Computed values

- FePt3Co2 (Pmmm): EAM (force field) (remark: without LO-TO splitting) highest optical phonon frequency at Γ 243 cm⁻¹
- Cd3ZnSe4 (Cm), +2% biaxial strain in the (010) plane: GGA-PBEsol lattice parameter along the a axis 15.96 Å, b lattice parameter 4.131 Å, lattice parameter c 7.466 Å, ρ_calc 5.479 g/cc, mean NN distance 2.561 Å, d_min(Cd–first shell) 2.621 Å
- BaZrNi8Sn2 (Cmmm), -2.25% uniaxial deformation along [100]: MACE-MPA-0 (machine-learned potential) strain-induced change in total energy 3.030 meV atom⁻¹, applied uniaxial stress (σ > 0 for tension) -2.764 GPa
- AlN, shear strain of +1.12% between the [1-100] and [0001] directions: PET-OMat-S (machine-learned potential) strain-induced change in total energy 0.489 meV atom⁻¹, shear stress 1.284 GPa
- paraelectric SnPS3, +1.5% equibiaxial strain in (001), other strain components zero: PBE0@PBE computed E_g^dir 3.382 eV
- Ga2CS (P3m1), +3.6% biaxial strain in the (10-10) plane, other dimensions held: HSE06@PBE computed band-gap energy 1.71 eV
- CdSnMgO3 (P4mm), at 4 GPa: r²SCAN (remark: doubtful) average electron effective mass 0.43 m_0
- WVSb2 (P-6m2): MACE-MPA-0 (machine-learned potential) (remark: doubtful: it relaxed to a cell whose proportions differ from the given one's by over 8%; without LO-TO splitting) highest optical phonon frequency at Γ 172 cm⁻¹
- TlBiTeSe (C2/m): GGA-PBE m_h* (harmonic average over directions) 0.182 m_0
- SnHfSiO6 (P2): LDA E_f -2.64 eV atom⁻¹
- ScOF (R-3m): GGA-PBEsol (remark: without LO-TO splitting) highest optical phonon frequency at Γ 527 cm⁻¹
- MgNiTe2 (P-4m2): GGA-PBEsol DOS at the Fermi level 0.742 states/eV per atom, Fermi velocity averaged over the Fermi surface 4.132 10⁵ m/s
- PtPdSi2 (Pmn21), -1.5% uniaxial deformation along [100]: LDA near-Fermi-level density of states (DOS, window half-width ≈ 0.2 eV) 0.281 states/eV per atom
- CoNiIn2 (P4/mmm), ε_biax = +2% in the (100) plane: PET-OMat-S (machine-learned potential) volume per atom 15.7 Å³ per atom
- Pb4Mg4S7Se (Cm), ε_biax = -0.5% in the (100) plane: GGA-PBEsol volume per atom 26.7 Å³ per atom
- TaVCo4 (F-43m), on the lattice of TaNbCo4: GGA-PBE (remark: doubtful) magnetic moment 0.21 μB per atom
- MgZnTe2 (P-4m2), +2.4% biaxial strain in the (110) plane, other dimensions held: PBE+D3(BJ) computed band-gap energy 1.26 eV
- 4H-ZnS, ε_biax = -1.5% in the (0001) plane: Stillinger-Weber (force field) volume per atom 19.5 Å³ per atom; vs experiment: unstrained ZnS (4-layer polytype, P63mc): volume 19.81 Å³/atom (diffraction)
- PbRuO2S (P4/mmm): MACE-MPA-0 (machine-learned potential) lowest zone-centre optic mode frequency (negative when imaginary) -200.5 cm⁻¹
- ScCu2GaO4 (P-31m): GGA-PBEsol relative energy E_rel (reference: P-3m1 ordering) 6.137 meV atom⁻¹, m_h* (harmonic average over directions) 2.146 m_0
- PtNiGeSi (Pmc21): GGA-PBEsol maximum distance from Pt to its first-shell neighbors 2.853 Å
- MgSiO3 (C2/m), +2.25% uniaxial deformation along [010]: GGA-PBE lowest zone-centre optic mode frequency (negative when imaginary) 148.2 cm⁻¹
- cubic WO3: GGA-PBE (remark: doubtful: it includes the strain energy of another functional's geometry) E_f -2.21 eV atom⁻¹; vs experiment: formation enthalpy -843 kJ/mol (ReO3 type)
- TaVN2 (Amm2), ε_biax = -0.8% in the (001) plane: GGA-PBE near-Fermi-level density of states (DOS, window half-width ≈ 0.2 eV) 0.108 states/eV per atom, strain-induced change in total energy 3.118 meV atom⁻¹, avg. in-plane stress (+ = tension) -6.150 GPa
- α-LiAlO2 (R-3m), -1% uniaxial deformation along [0001]: GGA-PBEsol volume per atom 8.1 Å³ per atom; vs experiment: unstrained LiAlO2 (P41212): volume 10.52 Å³/atom (diffraction)
- BiIn3O6 (R3), +2% equibiaxial strain in (0001), other strain components zero: LDA m_h* (harmonic average over directions) 2.420 m_0, strain-induced change in total energy 13.09 meV atom⁻¹, avg. in-plane stress (+ = tension) 7.536 GPa
- tetragonal BaC2 (I4/mmm): PET-OMAD-S (machine-learned potential) volume per atom 22.3 Å³ per atom
- SrAl2ZrO6 (P4/mmm), pressurized to 9 GPa: GGA-PBEsol (V − V_0)/V_0 -3.906 %
- BiGaN2 (P4/mmm): GGA-PBEsol near-Fermi-level density of states (DOS, window half-width ≈ 0.2 eV) 0.267 states/eV per atom, Fermi velocity averaged over the Fermi surface 7.660 10⁵ m/s
- K2Li2AsBr (R3m), pressurized to 1 GPa: GGA-PBEsol (V − V_0)/V_0 -6.153 %
- Mg2CdZnO4 (P4mm): GGA-PBEsol (remark: doubtful) m_h* (harmonic average over directions) 0.677 m_0
- TiSi3O8 (C2/m): GGA-PBEsol (remark: doubtful) average electron effective mass 2.28 m_0